Net moment: calculated and measured

Fe3C (Pnma). In the lab it is 1.2 μB (saturation moment per atom, cementite, 291 K, average per Fe atom at 18 C). Calculations give 1.593 μB/atom with r2SCAN, 1.225 μB/atom with WC, 1.667 μB/atom with MVS, 1.136 μB/atom with PBE, 1.377 μB/atom with revPBE, 1.246 μB/atom with PW91, 1.348 μB/atom with LDA and 1.237 μB/atom with PBEsol.

Heusler Co2ZrAl. Measurements give 0.152 μB (saturation moment per atom, at 4.2 or 5 K), 0.1975 μB (saturation moment per atom) and 0.15 μB (saturation moment per atom, L2_1). Calculations give 0.251 μB/atom with rVV10, 0 μB/atom with LDA, 0.245 μB/atom with PBEsol, 0.25 μB/atom with PBE, 0 μB/atom with r2SCAN, 0.258 μB/atom with HSE06, 0 μB/atom with r2SCAN+rVV10 and 0.251 μB/atom with MS0.

murchisite (Cr5S6) (P-31c). Measurements give 0.05 μB (saturation moment per atom, ordered NiAs type, maximum value, in ferrimagnetic state above 158 K). Calculations give 0.309 μB/atom with r2SCAN.

CeRuSn (C2/m). Experiment gives 0.2367 μB (saturation moment per atom, monoclinic CeCoAl-type 3c superstructure, single crystal, along c, 1.8 K, vibrating sample magnetometry). Calculations give 0 μB/atom with r2SCAN and 0 μB/atom with r2SCAN+rVV10.

perovskite SrFeO3. In the lab it is 0.7 μB (saturation moment per atom, in a saturating field, 4 K, pulsed-field magnetization along [111]). Calculations give 0.677 μB/atom with PBEsol, 0.784 μB/atom with r2SCAN, 0.77 μB/atom with SCAN+rVV10, 0.706 μB/atom with vdW-DF, 0.8 μB/atom with HSE06, 0.663 μB/atom with LDA, 0.728 μB/atom with MS-B86bl and 0.703 μB/atom with BEEF-vdW.

EuAuAs (P63/mmc). In the lab it is 2.4 μB (saturation moment per atom, in a saturating field, in the basal plane, 1.7 K, magnetisation isotherm), 2.533 μB (saturation moment per atom, in a saturating field, along c, 1.7 K, magnetisation isotherm) and 2.267 μB (saturation moment per atom, in a saturating field, along c, 2 K, magnetisation isotherm). Calculations give 2.319 μB/atom with PBEsol+U+SOC, 2.33 μB/atom with r2SCAN, 2.332 μB/atom with HISS, 2.329 μB/atom with HSE06, 2.328 μB/atom with SOGGA11 and 2.33 μB/atom with PBEsol.

hexagonal CsFeF3 (P63/mmc). In the lab it is 0.262 μB (saturation moment per atom, 6H hexagonal perovskite, 4.2 K). Calculations give 0.533 μB/atom with PBE+U and 0.535 μB/atom with r2SCAN.

Fe3GeTe2 (P63/mmc). Experiment gives 0.7391 μB (saturation moment per atom, 2 K, vibrating-sample magnetometry). Calculations give 1.122 μB/atom with OFR2, 1.084 μB/atom with TM, 1.34 μB/atom with HSE06, 1.326 μB/atom with HSE06+D3(BJ), 0.989 μB/atom with LDA, 1.046 μB/atom with optB88-vdW, 1.053 μB/atom with PBE and 1.048 μB/atom with rVV10.